compound	symmetry	case	method	remark	result	measured
Sr2AuP	Fm-3m	-	WC	-	reciprocal of the direction-averaged inverse hole effective mass 0.156 m_0	-
Ru2Ni	P-62m	-	HISS	-	average DOS within approximately ±0.2 eV of the Fermi level 0.819 states/eV per atom	-
CoCu	P6_3/mmc, hexagonal	-	DFT-LDA	-	average DOS within approximately ±0.4 eV of the Fermi level 1.130 states/eV per atom; spin polarisation in the vicinity of the Fermi level -60.18 %; max. atomic spin moment ms 1.406 μ_B	-
α′-Ag3In	-	[110]–[001] shear strain: +3.6%	WC	-	average DOS within approximately ±0.2 eV of the Fermi level 0.296 states/eV per atom; ⟨vF⟩ 12.13 10⁵ m/s; shear component of the stress tensor 1.071 GPa	-
Ta3Mn3Ir3Al2Tl	Imm2, orthorhombic	(001)-plane biaxial strain: -1.5%	r2SCAN meta-GGA	-	wavenumber of the lowest-lying optical phonon at the Brillouin zone centre (negative if imaginary) 100.3 cm^-1	-
MgAl2B6	P6/mmm, hexagonal	-	HSE12s+SOC	-	average DOS within approximately ±0.2 eV of the Fermi level 0.077 states/eV per atom	-
ordered Mo0.25W0.75O3	P4, tetragonal	-	HSE06 hybrid DFT	-	maximum zone-centre phonon frequency ω_max of the modelled cell 1103 cm^-1	-
ZrSnO4	P2_1/c, monoclinic	-	r2SCAN meta-GGA	-	mass density 6.043 g/cc; mean distance to the closest neighbouring atom 2.070 Å; cell parameter a 5.817 Å; length of lattice vector b 4.816 Å; lattice constant c 5.794 Å; conventional unit cell angle β 112.0 degrees	-
Mg2ZnHg3Se3Te3	Cm	-	PET-MAD-S 1.6 (machine-learned potential)	-	ΔHf -0.6 eV per atom	-
KLiCdS2	P3m1, trigonal	-	TM	-	volume 23 Å³ per atom	-
CdAgCu	I4mm, tetragonal	-	r²SCAN+SOC	-	average DOS within approximately ±0.2 eV of the Fermi level 0.261 states/eV per atom; ⟨vF⟩ 12.86 10⁵ m/s	-
VNi2	Cmcm	-	r2SCAN meta-GGA	-	mass density 8.313 g/cc; mean distance to the closest neighbouring atom 2.424 Å; cell parameter a 7.519 Å; length of lattice vector b 4.346 Å; lattice constant c 4.115 Å; V-site bond length averaged over the 10 nearest neighbours 2.495 Å	-
rock-salt SrO	-	-	DFT (PBEsol)	-	volume 17 Å³ per atom	volume 17.19 Å³/atom (298 K, diffraction)
SiGe4C	Cm, monoclinic	-	SevenNet-l3i5 (machine-learned potential)	doubtful: it relaxed to a cell whose proportions differ from the given one's by over 8%	ΔHf 0.3 eV per atom	-
Ti8Mo2NiPt	I4/mmm, tetragonal	(100)-plane biaxial strain: -1.5%	r2SCAN meta-GGA	-	average DOS within approximately ±0.4 eV of the Fermi level 1.237 states/eV per atom; elastic strain energy 4.550 meV atom⁻¹; ⟨σ∥⟩ (tension positive) -3.002 GPa	-
LaPtBi	F-43m, cubic	keeping the ScPtBi lattice	DFT (PBEsol)	doubtful: two programs disagree under PBEsol	calculated minimum vertical band gap 0.531 eV	-
ordered Hg0.25Zn0.75S	P-43m, cubic	-	HSE06 hybrid DFT	doubtful: it includes the strain energy of another functional's geometry	ΔHf -0.7 eV per atom	-
Pd3In	Pm-3m, cubic	-	SG4	-	wavenumber of the lowest-lying optical phonon at the Brillouin zone centre (negative if imaginary) 127.8 cm^-1	-
Ag2CdSiSe4	I-42m, tetragonal	-	HSEsol	-	calculated energy band gap 1.3 eV	-
HP3-SiS2	-	(001)-plane biaxial strain: +0.8%	r2SCAN meta-GGA	-	cell parameter a 5.589 Å; lattice constant c 8.622 Å; mass density 2.274 g/cc; mean distance to the closest neighbouring atom 2.137 Å; minimum distance from S to its nearest neighbors 2.137 Å; d_max from S to its first coordination shell 2.137 Å	unstrained SiS2 (I-42d): a = 5.42, c = 8.718 Å (diffraction); unstrained SiS2 (orthorhombic, Ibam): density 2.04 g/cm³
ordered MnS0.25Se0.25Te0.5	R3m, rhombohedral	-	HSE06 hybrid DFT	-	max. atomic spin moment ms 4.612 μ_B	-
LiTi2C	Cm, monoclinic	-	DFT (PBEsol)	-	average DOS within approximately ±0.4 eV of the Fermi level 0.804 states/eV per atom	-
BiGaSe2Te	P2_1/m, monoclinic	under 3 GPa	r²SCAN+D3(BJ)	-	volume 26 Å³ per atom	-
BiSbIn2O6	Pmn2_1, orthorhombic	uniaxially strained by +2% along [001]	DFT (PBEsol)	-	ε(0) 59	-
ScCo2Zr	Fm-3m, cubic	-	DFT (PBEsol)	-	calculated energy band gap 0.0 eV	-
NaAlS2	I-42d, tetragonal	-	PBEsol+SOC	-	reciprocal of the direction-averaged inverse hole effective mass 0.749 m_0	-
ZrNbSn	I4/mmm, tetragonal	(110)-plane biaxial strain: +3%	HSE06 hybrid DFT	without LO-TO splitting	highest-frequency Γ mode without LO–TO splitting 232 cm^-1	-
WPtAg	P4/nmm, tetragonal	(001)-plane biaxial strain: -1.2%	HSE06 hybrid DFT	without LO-TO splitting	highest-frequency Γ mode without LO–TO splitting 225 cm^-1	-
Si5GeSn4	R3m	-	MACE-MPA-0 (machine-learned potential)	-	volume 26 Å³ per atom	-
MgTiN2	Pmmn	-	r2SCAN meta-GGA	-	calculated minimum vertical band gap 1.200 eV	-
NaInO2	I-42d, tetragonal	-	DFT (PBEsol)	doubtful: it relaxed to a cell whose proportions differ from the given one's by over 8%	ΔHf -1.5 eV per atom	-
SrCo3Al2	P6/mmm, hexagonal	-	r2SCAN meta-GGA	-	volume 16 Å³ per atom	-